First-principles data

cobalt silver arsenide (CoAgAs) [I4/mmm, No. 139] / r²SCAN+rVV10 / volume per atom: 16.3 Å³/atom
CaLaMnTaO6 [P21] / r²SCAN+U / volume per atom: 12.8 Å³/atom
lithium hafnium titanium telluride (Li5Hf3Ti4Te14) [P-3m1, No. 164] / DFT-r2SCAN / volume per atom: 26.0 Å³/atom
GeMo2O7 [P2/c] / r²SCAN+rVV10 / volume per atom: 12.7 Å³/atom
spinel Cu2GeO4 [I41/amd] / DFT-r2SCAN / volume per atom: 10.8 Å³/atom
NaLiCdSiSe4 [Pc] / r²SCAN+rVV10 / volume per atom: 25.6 Å³/atom
cobalt boride (Co2B) [Cmcm, No. 63] / DFT-r2SCAN / volume per atom: 8.9 Å³/atom [expt.: Co2B (I4/mcm): volume 8.85 Å³/atom (diffraction)]
mercury fluoride (HgF2) [P4_2/mnm, No. 136] / DFT-r2SCAN / volume per atom: 16.7 Å³/atom [expt.: HgF2 (Fm-3m): volume 14.17 Å³/atom (diffraction)]